DFT results

Task: estimate the DFT-PBEsol result for a sheet of GeS (+1.2% biaxial strain in its plane).
Answer: hole conductivity effective mass (directional harmonic mean) 0.226 m_e, elastic strain energy 2.001 meV per atom and average in-plane stress σ2D (+ tensile, − compressive) 0.781 N/m

Task: estimate the rev-vdW-DF2 result for SbBP2 [P3m1, trigonal].
Answer: volume per atom 20.0 Å^3/atom

Q: What does DFT-PBE give for titania(B)?
A: The frequency of the lowest Γ-point optical mode (negative values denote imaginary frequencies) is 116.2 cm^-1.

Task: estimate the MACE-MPA-0 (machine-learned potential) result for HgCdSeTe [P3m1, trigonal].
Answer: formation energy from the elements -0.38 eV/atom

Task: estimate the DFT-PBE result for Mg4ReN4 [P-43m, cubic] (remark: doubtful: it includes the strain energy of another functional's geometry).
Answer: formation energy from the elements 0.14 eV/atom

Task: estimate the DFT-PBEsol result for Ge7Si5 [Cm, monoclinic] (strained +3% in shear between [001] and [010]) (remark: doubtful: the gap is so narrow that the bands may be crossed or inverted).
Answer: calculated band gap 0.05 eV

Task: estimate the PBE+D3(BJ) result for SnSSe [P63mc, hexagonal] (+1.6% (0001) biaxial strain).
Answer: lattice parameter a 3.814 Å, cell length c 11.60 Å, mass density 5.223 g/cc, mean NN distance 2.660 Å, minimum first-shell distance around Sn 2.632 Å and longest Sn–X distance (X = first-shell neighbor) 2.718 Å

Q: What does DFT-PBE give for ordered Sn0.5Si0.5O2 [F222, orthorhombic] (-1% (001) biaxial strain)?
A: The volume per atom is 17.7 Å^3/atom.

Task: estimate the DFT-r2SCAN result for Y2OTe2 [P-6m2, hexagonal] (-1% [0001] uniaxial strain).
Answer: elastic strain energy 1.580 meV per atom and uniaxial stress (tension positive) -1.780 GPa

Task: estimate the SevenNet-l3i5 (machine-learned potential) result for cubic perovskite strontium cobaltate (+1% (111) biaxial strain).
Answer: volume per atom 11.7 Å^3/atom
Measurements on unstrained SrCoO3 (Pm-3m) find a volume of 11.23 Å³/atom (diffraction).

Q: What does DFT-PBEsol give for Co4Ag [C2] (+2.25% shear strain between [100] and [010])?
A: The density of states N(E) averaged over approximately EF ± 0.2 eV is 1.019 states/eV per atom, the spin polarization near EF is -68.53 %, the largest local magnetic moment (spin contribution) is 1.683 Bohr magnetons, the elastic strain energy is 1.259 meV per atom and the τ is 1.500 GPa.

Task: estimate the HSE06@PBE result for BaFI [F-43m].
Answer: calculated band gap 6.41 eV